DFT results

compound & symmetry & observed & theory & result \\
\hline
(001) Pd9Au2Hg2InSb2 surface & #38 & - & RPBE & adsorption energy of O by RPBE 2.73 eV; adsorption energy of OOH by RPBE 4.31 eV; adsorption energy of O less that of OOH by RPBE -1.58 eV \\
GdHf6NbO16 & #1 & - & r2SCAN & bulk modulus 169 GPa \\
TaS2I2 & #12 & - & G0W0@r2SCAN (with r2SCAN's spin-orbit coupling added) & computed least direct gap by G0W0 with spin-orbit coupling 2.65 eV; computed excess of the least direct gap over the band gap by G0W0 with spin-orbit coupling 0.05 eV \\
YZnAsO & R-3m & YZnAsO (P4/nmm): band gap 1.9 eV (optical) & QSGW with the vertex & band gap by QSGW with the vertex 1.83 eV; least direct gap by QSGW with the vertex 1.91 eV \\